{"compound": "GaAl3N4", "space_group": "I-42m", "method": "hybrid DFT (HSE06)", "calculated largest spacing between adjacent energy levels near the Fermi level [eV]": 4.608, "calculated HOMO-LUMO energy gap ΔE_HL [eV]": 4.608, "measured": "Al0.75Ga0.25N (alloy, wurtzite, P63mc): band gap = 5.25 eV (film, 300 K, deep-UV photoluminescence)"}
{"compound": "RuRhCoAl", "space_group": "P3m1", "system": "(11-20) surface, 8.2 Å film", "method": "HISS", "remark": "doubtful", "WF [eV]": 4.49}
{"compound": "Pb4Sn3S4Se3", "space_group": "Cm", "system": "As substituting for S (site 3 of 4), 1 in 12", "method": "DFT (r2SCAN)", "remark": "doubtful: it includes the strain energy of another functional's geometry", "energy of substitution [eV]": 1.50}
{"compound": "La5TlSe4", "space_group": "I4/m", "method": "DFT (PBEsol)", "near-Fermi-level density of states (DOS, window half-width ≈ 0.4 eV) [states/eV per atom]": 0.510}
{"compound": "NbWRuCo₅", "space_group": "Pmm2, No. 25", "method": "SOGGA11", "near-Fermi-level density of states (DOS, window half-width ≈ 0.4 eV) [states/eV per atom]": 0.991}
{"compound": "GaGe₃C₃N", "space_group": "Pm, No. 6", "method": "DFT (PBEsol)", "calculated E_g [eV]": 1.88}
{"compound": "Nb₆MoRu(100) slab", "space_group": "I4/mmm, No. 139", "system": "4.5 Å film", "method": "DFT (PBEsol)", "E_surf [J/m2]": 2.62}
{"compound": "Sc2FeAl4Ge2", "space_group": "I4/mmm", "method": "DFT (r2SCAN)", "near-Fermi-level density of states (DOS, window half-width ≈ 0.2 eV) [states/eV per atom]": 0.425}
{"compound": "ZrPd₂Cu", "space_group": "Pmmn, No. 59", "system": "Ta(Zr) defect, 1 in 8", "method": "hybrid DFT (HSE06)", "near-Fermi-level density of states (DOS, window half-width ≈ 0.4 eV) [states/eV per atom]": 0.326}
{"compound": "Ruddlesden-Popper Ba2ZrO4", "space_group": "I4/mmm", "method": "hybrid DFT (HSE06)", "calculated largest spacing between adjacent energy levels near the Fermi level [eV]": 4.624, "calculated HOMO-LUMO energy gap ΔE_HL [eV]": 4.624}
{"compound": "YPt2Ge", "space_group": "Pnma", "system": "(110) surface, 7.6 Å film", "method": "DFT (r2SCAN)", "WF [eV]": 4.23}
{"compound": "barium hexafluoroplumbate(11-20) slab", "space_group": "R-3, No. 148", "system": "3.7 Å film", "method": "PBEsol+D3(BJ)", "conduction band minimum below the vacuum level [eV]": 5.28}
{"compound": "Ca₂Au₂AsSb", "space_group": "P3m1, No. 156", "method": "SevenNet-0 (machine-learned potential)", "isotropic shear modulus μ (Hill approximation) [GPa]": 13.35, "Young's modulus (Voigt–Reuss–Hill average) [GPa]": 36.54, "c11 [GPa]": 89.86, "c12 [GPa]": 67.27, "c13 [GPa]": 31.68, "c33 [GPa]": 40.16}
{"compound": "Cu2Sb2Se5", "system": "neutral Se vacancy (next to 2 Cu) in a sheet, 36-atom cell, from the pure elements", "method": "DFT (PBEsol)", "formation energy E_f [eV]": 0.73}
{"compound": "strontium orthosilicate", "space_group": "I4/mmm, No. 139", "method": "DFT-LDA", "conduction-band effective mass [mₑ]": 0.53}
{"compound": "CaMg₂Pt", "space_group": "Pnma, No. 62", "system": "In(Mg) defect, 1 in 16", "method": "DFT (r2SCAN)", "near-Fermi-level density of states (DOS, window half-width ≈ 0.4 eV) [states/eV per atom]": 0.450}
{"compound": "tetragonal rutile stannic oxide", "system": "Na(Sn) defect, 25% Na", "method": "hybrid DFT (HSE06)", "calculated HOMO-LUMO energy gap ΔE_HL [eV]": 0.396, "M_tot per cell [μB]": 2.999, "maximum local spin moment [μB]": 0.718}
{"compound": "AuCoS₂", "space_group": "R-3m, No. 166", "method": "PBEsol+DMFT", "max. long-lived d moment (PM state) [μB]": 0.000, "maximum instantaneous local moment of a d shell [μB]": 1.264}
{"compound": "barium nickelate", "space_group": "P6₃mc, No. 186", "method": "DD-r²SCANH", "calculated largest spacing between adjacent energy levels near the Fermi level [eV]": 3.464, "calculated HOMO-LUMO energy gap ΔE_HL [eV]": 3.464}
{"compound": "Y2RuIr3Ga4", "space_group": "P-4m2", "system": "neutral Ga vacancy (site 2 of 3), 30-atom cell", "method": "DFT (r2SCAN)", "average displacement of first-nearest-neighbor atoms away from the defect site [Å]": -0.717, "largest atomic shift in the host crystal [Å]": 0.725}
{"compound": "ScZrZn₂(110) slab", "space_group": "Fm-3m, No. 225", "system": "11.6 Å film", "method": "OFR2", "WF [eV]": 3.91}
{"compound": "ZnBi₂MnO₆", "space_group": "R3, No. 146", "system": "Al(Zn) defect, 1 in 4", "method": "DFT (PBEsol)", "M_tot per cell [μB]": 13, "maximum local spin moment [μB]": 3.213}
{"compound": "GaBNP", "space_group": "Pmc2₁, No. 26", "system": "Ge(B) defect, 1 in 8", "method": "DFT (r2SCAN)", "calculated largest spacing between adjacent energy levels near the Fermi level [eV]": 0.423, "calculated HOMO-LUMO energy gap ΔE_HL [eV]": 0.000}
{"compound": "Sc₃Si", "space_group": "Pnma, No. 62", "method": "DFT (PBEsol)", "formation energy per atom [eV/atom]": -0.48}
{"compound": "Bi6S11I", "space_group": "C2/m", "system": "close pair", "method": "r²SCANh", "calculated largest spacing between adjacent energy levels near the Fermi level [eV]": 2.048, "calculated HOMO-LUMO energy gap ΔE_HL [eV]": 2.048}
{"compound": "Na₂CaGeBr₆", "space_group": "R3, No. 146", "system": "Te(Br) defect (site 1 of 2), 1 in 18", "method": "mBEEF", "M_tot per cell [μB]": 1, "maximum local spin moment [μB]": 0.475}
{"compound": "Cs₂TaSBr₅", "space_group": "I4mm, No. 107", "system": "I(Br) defect (site 2 of 2), 1 in 20", "method": "optB88-vdW", "remark": "doubtful: it includes the strain energy of another functional's geometry", "energy of substitution [eV]": 0.61}
{"compound": "WMoIrAg", "system": "(001)-oriented slab, about 10 Å thick (on the ordered crystal's own axes), with Nb for the outermost Mo", "method": "TM", "near-Fermi-level density of states (DOS, window half-width ≈ 0.2 eV) [states/eV per atom]": 0.725}
{"compound": "Ga2SeS", "space_group": "R-3m", "system": "Cl substituting for S, 1 in 8", "method": "r²SCAN+D3(BJ)", "lattice constant a [Å]": 3.688, "unit cell dimension c [Å]": 47.40, "mean distance between the dopant and its 3 nearest neighbours [Å]": 2.660, "ΔV/V (per-atom volumes) [%]": 0.759}
{"compound": "Pt3CuAl6", "space_group": "P3m1", "system": "(11-20) surface, 4.2 Å film", "method": "HSE03", "remark": "doubtful: it includes the strain energy of another functional's geometry", "E_surf [J/m2]": 1.47}
{"compound": "KHBrI", "space_group": "Pm", "system": "Cl substituting for I, 1 in 8", "method": "hybrid DFT (HSE06)", "calculated largest spacing between adjacent energy levels near the Fermi level [eV]": 4.748, "calculated HOMO-LUMO energy gap ΔE_HL [eV]": 4.748}
{"compound": "BaPtIn5", "space_group": "P4/mmm", "system": "neutral Ba vacancy, 28-atom cell", "method": "DFT (PBEsol)", "near-Fermi-level density of states (DOS, window half-width ≈ 0.4 eV) [states/eV per atom]": 0.404}